First-principles data

## InTi₈Sn₇F₄₈ [P4/mmm, No. 123]
HSE06 results
calculated band gap: 1.9 eV

## (0001)-oriented TbH₂Cl surface [R3̄m, No. 166]
r²SCAN+rVV10 results
remark: 4f levels left out
semilocal electron affinity: 3.34 eV
semilocal ionisation energy: 5.40 eV

## Mg₂HfO₄ [R3̄m, No. 166]
r²SCAN+rVV10 results
net moment: 0.0 μB/atom

## GeSe [R-3m]
G0W0 from r²SCAN (with r²SCAN's spin-orbit coupling added) results
calculated least direct gap by G0W0 with spin-orbit coupling: 0.64 eV
calculated excess of the least direct gap over the band gap by G0W0 with spin-orbit coupling: 0.15 eV

## PbBiVO₅ [P1̄, No. 2]
HSE06 results
calculated least direct gap: 4.06 eV

## Tl₃Sc₅O₁₂ [R3, No. 146]
r2SCAN results
net moment: 0.0 μB/atom

## (101̄1)-oriented ScRu₃Be₂Al₆ surface [P6/mmm, No. 191]
PBEsol results
work function: 4.0 eV

## Cs₅LaBi₄Te₁₀ [Cmcm, No. 63]
HSE06 results
calculated band gap: 2.0 eV

## tetragonal YOF [P4/nmm]
r2SCAN results
energy of formation: -4.2 eV/atom
measured: YOF (R-3m): formation enthalpy = -1235 kJ/mol (powder, 298 K, oxide melt drop solution calorimetry)

## SnTe2 [P-3m1], (01-13) surface
r2SCAN results
work function: 5.3 eV

## ZnAl2Te4 [Pmn21]
r2SCAN results
calculated band gap: 1.9 eV

## Ba₂AlTaO₆ [Fm3̄m, No. 225]
r2SCAN results
calculated least direct gap: 4.12 eV

## (010)-oriented MgTiN₂ surface [Pnma, No. 62]
r2SCAN results
remark: on (010), C next to Ti, H to N
energy of CH4's fragments side by side in r2SCAN: 0.95 eV

## tetragonal BaSnF₄
r²SCAN+U results
bulk modulus: 26 GPa

## (211)-oriented HfFeCo surface [Imma, No. 74]
r2SCAN results
work function: 4.0 eV

## Ag₁₅Hg(AsO₄)(SO₄)₃Te₄ [R3, No. 146], neutral silver vacancy (V_Ag), Ag-rich
r2SCAN results
defect formation energy: 1.0 eV

## VSiO₃ [R3̄, No. 148]
r²SCAN+U results
bulk modulus: 228 GPa

## V₂Sb₂O₇ [P2₁/c, No. 14]
r²SCAN+U results
remark: the magnetic order is undecided
largest atomic moment: 0.70 μB
magnetisation: 0.00 T
lead of parallel spins over the best other order: -1 meV per magnetic atom

## TlScSiS₄ [P2₁, No. 4]
r2SCAN results
volume: 23 Å³/atom

## Ba₃Sr₉Bi₄I₆Br₆ [C2, No. 5]
HSE06 results
calculated band gap: 2.1 eV

## Ca₃AlO [Pm3̄m, No. 221]
r2SCAN results
remark: the magnetic order is undecided
net moment: 0.1 μB/atom

## PtSbSiS4Br3 [P-1], B on Si's site
the study of a defect (r²SCAN+rVV10, along one configuration coordinate) results
room-temperature width of the acceptor's emission band: 0.32 eV
defect's Huang-Rhys factor: 13.0

## Ca₂In₂AlAs₃Te [P6₃mc, No. 186]
r²SCAN+rVV10 results
energy of formation: -0.9 eV/atom

## (0001)-oriented MgZn₂N₂ surface [P3̄m1, No. 164]
r2SCAN results
surface energy: 0.7 J/m2